First-principles data

Ge7Sn (space group P3m1) by GFN1-xTB (tight binding) (remark: without LO-TO splitting) => maximum zone-center phonon frequency (no LO-TO splitting) 252 1/cm; vs lab value: Ge0.875Sn0.125 (alloy, diamond cubic, biaxially strained, Fd-3m): highest zone-centre phonon = 295 cm⁻¹ (film, 125 K, Raman spectroscopy)
In2PSb (space group P-4m2) by PBE+D4 => lowest zone-center optical phonon frequency (negative if imaginary) 43.92 1/cm
Sr2Pb2O3S (space group Fmm2), ε_biax = +1.6% in the (001) plane by PBEsol => theoretical direct band gap 0.397 eV
ordered InSe0.75S0.25, two-dimensional crystal, ε_biax = +2.4% in plane by PBEsol (remark: doubtful) => valence band maximum below the vacuum level 5.83 eV
alpha-Bi2SeO5, +1.5% strain along [001], no Poisson relaxation by SevenNet-l3i5+D3(BJ) (machine-learned potential) => strain energy 1.256 meV atom⁻¹, longitudinal stress in uniaxial tension (+) or compression (−) 1.663 GPa
WZ indium(III) phosphide by PBE => isotropic shear modulus μ (Hill approximation) 31.33 GPa, isotropic Young's modulus in the Voigt–Reuss–Hill (VRH) scheme 80.19 GPa, C11 106.0 GPa, C12 43.19 GPa, C13 31.43 GPa; vs lab value: InP (F-43m): shear modulus = 33 GPa, Young's modulus = 86 GPa
Fe3Al7Ge3 (space group P63/mmc) by PBE => net magnetic moment μ 0.00 μB/atom
Sb2Se2Te (space group R-3m), ε_biax = -1% in the (0001) plane by HSE06 => theoretical direct band gap 0.416 eV